## monoclinic Sn<sub>2</sub>O<sub>3</sub> (C2/m)
MACE-MPA-0+D3(BJ) (machine-learned potential) results
remark: without LO-TO splitting
ω<sub>max</sub>(Γ): 572 cm-1

## orthorhombic Li<sub>2</sub>CsCl<sub>3</sub> (Immm), constrained to the Li<sub>2</sub>TlCl<sub>3</sub> lattice
PET-MAD-S 1.6 (machine-learned potential) results
remark: without LO-TO splitting
ω<sub>max</sub>(Γ): 372 cm-1

## orthorhombic CsAuMgTe<sub>2</sub> (Cmme), +3% biaxial (010) strain at constant perpendicular cell length
HSE results
remark: without LO-TO splitting
ω<sub>max</sub>(Γ): 271 cm-1

## hexagonal NbRu<sub>3</sub>Co<sub>2</sub> (P-6m2)
r²SCAN results
remark: without LO-TO splitting
ω<sub>max</sub>(Γ): 261 cm-1

## monoclinic MgLa<sub>2</sub>TiO<sub>6</sub> (C2/m), under uniaxial strain of +2.4% in the [001] direction
GGA-PBEsol results
remark: without LO-TO splitting
ω<sub>max</sub>(Γ): 701 cm-1
expt.: unstrained MgLa2TiO6 (P21/c): highest zone-centre phonon = 722.2 cm⁻¹ (powder, Raman)

## orthorhombic SnO (Pmn2<sub>1</sub>), [100]–[001] shear strain: +3.6%
r2SCAN+rVV10 results
remark: without LO-TO splitting
ω<sub>max</sub>(Γ): 527 cm-1

## orthorhombic ordered Si<sub>0.5</sub>Ge<sub>0.125</sub>Sn<sub>0.375</sub> (Pmm2), +1.6% biaxial (010) strain at constant perpendicular cell length
MACE-MPA-0 (machine-learned potential) results
remark: without LO-TO splitting
ω<sub>max</sub>(Γ): 360 cm-1

## orthorhombic ordered Ba<sub>0.75</sub>Ca<sub>0.25</sub>Te (Cmmm), (001) biaxial strain, ε = +2%
r²SCAN results
remark: without LO-TO splitting
ω<sub>max</sub>(Γ): 151 cm-1

## CrW2 (C2/m), on the lattice of VW2
HSE results
remark: without LO-TO splitting
ω<sub>max</sub>(Γ): 301 cm-1

## rhombohedral ordered MgSe<sub>0.75</sub>Te<sub>0.25</sub> (R3m)
r²SCAN results
remark: without LO-TO splitting
ω<sub>max</sub>(Γ): 327 cm-1

## monoclinic HfSn<sub>3</sub>O<sub>8</sub> (Pm)
GGA-PBEsol results
remark: without LO-TO splitting
ω<sub>max</sub>(Γ): 739 cm-1

## trigonal CaAgCl<sub>3</sub> (P-31m)
SevenNet-0 (machine-learned potential) results
remark: doubtful: it relaxed to a cell whose proportions differ from the given one's by over 8%; without LO-TO splitting
ω<sub>max</sub>(Γ): 222 cm-1

## tetragonal CdS (P4<sub>2</sub>/mnm), under uniaxial strain of -1.2% in the [110] direction
r²SCAN results
remark: without LO-TO splitting
ω<sub>max</sub>(Γ): 314 cm-1
expt.: CdS (F-43m): highest zone-centre phonon = 246 cm⁻¹ (film, 4.1 nm, 100 K, in situ resonant Raman)

## tetragonal NbRhNi<sub>2</sub> (P4/mmm)
HSE results
remark: without LO-TO splitting
ω<sub>max</sub>(Γ): 248 cm-1

## monoclinic NiWO<sub>4</sub> (P2/c)
r²SCAN results
remark: not the ground state; without LO-TO splitting
ω<sub>max</sub>(Γ): 876 cm-1
expt.: highest zone-centre phonon = 891 cm⁻¹ (wolframite, monoclinic, powder, Raman)

## orthorhombic Rb<sub>2</sub>Cu<sub>2</sub>HfS<sub>4</sub> (C222), under uniaxial strain of +3% in the [001] direction
GGA-PBEsol results
remark: without LO-TO splitting
ω<sub>max</sub>(Γ): 382 cm-1

## Ca3YAl8 (P3m1)
PET-OMat-S (machine-learned potential) results
remark: without LO-TO splitting
ω<sub>max</sub>(Γ): 338 cm-1

## AuIn2 (Fm-3m), +0.5% biaxial strain in the (110) plane
MACE-MPA-0 (machine-learned potential) results
remark: without LO-TO splitting
ω<sub>max</sub>(Γ): 107 cm-1

## orthorhombic AlInAsBi (Pmm2), constrained to the AlInSbBi lattice
GGA-PBEsol results
remark: without LO-TO splitting
ω<sub>max</sub>(Γ): 272 cm-1

## orthorhombic TiNb<sub>2</sub> (Cmmm)
GGA-PBEsol results
remark: without LO-TO splitting
ω<sub>max</sub>(Γ): 229 cm-1

## TiOs2Ge (Fm-3m)
GGA-PBEsol results
remark: without LO-TO splitting
ω<sub>max</sub>(Γ): 254 cm-1

## orthorhombic ordered CdS<sub>0.25</sub>Se<sub>0.75</sub> (Pmn2<sub>1</sub>), under 6 GPa
Stillinger-Weber (force field) results
remark: without LO-TO splitting
ω<sub>max</sub>(Γ): 376 cm-1

## hexagonal RbAgTe (P-6m2)
r²SCAN results
remark: without LO-TO splitting
ω<sub>max</sub>(Γ): 133 cm-1

## orthorhombic V<sub>3</sub>Mo (Immm)
GGA-PBEsol results
remark: without LO-TO splitting
ω<sub>max</sub>(Γ): 294 cm-1

## monoclinic Ta<sub>4</sub>NiIr<sub>7</sub> (C2/m), (001) biaxial strain, ε = +1%
r²SCAN results
remark: without LO-TO splitting
ω<sub>max</sub>(Γ): 202 cm-1

## Ba2GaSbO6 (Fm-3m)
PET-OMAD-S (machine-learned potential) results
remark: without LO-TO splitting
ω<sub>max</sub>(Γ): 692 cm-1

## rhombohedral LiScSn<sub>2</sub>O<sub>6</sub> (R3)
GGA-PBEsol results
remark: without LO-TO splitting
ω<sub>max</sub>(Γ): 671 cm-1

## In4PAs3 (Amm2)
r²SCAN results
remark: without LO-TO splitting
ω<sub>max</sub>(Γ): 299 cm-1

## NiAlCu2 (I-4m2)
GGA-PBEsol results
remark: without LO-TO splitting
ω<sub>max</sub>(Γ): 315 cm-1

## hexagonal WSnMo<sub>2</sub>S<sub>8</sub> (P-6m2)
rVV10 results
remark: without LO-TO splitting
ω<sub>max</sub>(Γ): 424 cm-1

## orthorhombic Ca<sub>2</sub>PSb<sub>2</sub> (Immm)
GGA-PBEsol results
remark: without LO-TO splitting
ω<sub>max</sub>(Γ): 258 cm-1

## trigonal CaMgO<sub>2</sub> (P3<sub>1</sub>21)
GGA-PBEsol results
remark: without LO-TO splitting
ω<sub>max</sub>(Γ): 622 cm-1